formula; space group; method; remark; c33 [GPa]; c44 [GPa]; c66 [GPa]; measured
ilmenite FeTiO3; R-3; DFT (PBEsol); -; 269; 45.2; 76.8; -
GaP; -; PBE+D3; -; 132; 67.7; 67.7; C44 = 70.3 GPa (zincblende, 300 K)
Cu; -; HSE06+D3; -; 197; 106; 106; C44 = 75.4 GPa (single crystal, 298 K, adiabatic), C66 = 75.2 GPa (single crystal)
layered perovskite Sr2RuO4; -; PBE+D3; -; 244; 62.6; 58.6; C33 = 257.2 GPa (tetragonal layered perovskite, single crystal, 4 K, resonant ultrasound spectroscopy), C44 = 65.7 GPa (300 K, resonant ultrasound spectroscopy), C66 = 65.5 GPa (tetragonal layered perovskite, single crystal, 4 K, resonant ultrasound spectroscopy)
Re2C; P6_3/mmc; DFT (PBE); -; 936; 251; 252; -
rock-salt KBr; Fm-3m; vdW-DF2; -; 39.5; 5.1; 5.1; C44 = 5.1 GPa (NaCl structure, 298 K, adiabatic)
rock-salt NaBr; Fm-3m; HSE06+D3; -; 57.6; 10.9; 10.9; C44 = 9.9 GPa (NaCl structure, single crystal, 298 K, adiabatic, ultrasonic)
szomolnokite (FeSO4·H2O); C2/c; r2SCAN+D3; D3 may have made this false; 72.4; 25.1; 28.0; -
perovskite KNiF3; Pm-3m; AM05; -; 151; 34.7; 34.7; -
3R-AgGaO2; -; revTPSS; -; 426; 8.4; 77.9; -
half-Heusler ErPdBi; -; optB86b-vdW; -; 138; 41.8; 41.8; -
hcp Hf; -; r2SCAN meta-GGA; -; 206; 60.9; 60.3; C33 = 196.9 GPa (α, hcp, single crystal, 298 K, adiabatic), C44 = 55.7 GPa (hexagonal, single crystal, 293 K), C66 = 51.9 GPa (hexagonal, single crystal, 298 K)